Simulation summary

compound	space group	method	result	observed
B2 NiAl	-	GGA-PBEsol	ρ 6.067 g/cm3; average nearest-neighbor distance 2.479 Å; a-axis lattice constant 2.862 Å; average distance from the Ni site to its 14 nearest neighbors 2.643 Å	density 5.9 g/cm³ (B2, approximate), a = 2.88 Å
GeAsSbSe4	R3m	PBE+D3(BJ)	ρ 6.125 g/cm3; average nearest-neighbor distance 2.723 Å; a-axis lattice constant 3.900 Å; lattice constant c 36.12 Å; average distance from the As site to its 3 nearest neighbors 2.690 Å	-
Zr3Sn3N8	Imm2	GGA-PBEsol	ρ 6.567 g/cm3; average nearest-neighbor distance 2.114 Å; a-axis lattice constant 6.387 Å; b lattice parameter 6.438 Å; lattice constant c 9.124 Å; d_avg (Zr site to first-shell neighbours) 2.172 Å	-
MnCoAl2	P4/mmm	GGA-PBE	ρ 5.704 g/cm3; average nearest-neighbor distance 2.513 Å; a-axis lattice constant 4.124 Å; lattice constant c 2.872 Å; average distance from the Co site to its 8 nearest neighbors 2.513 Å	-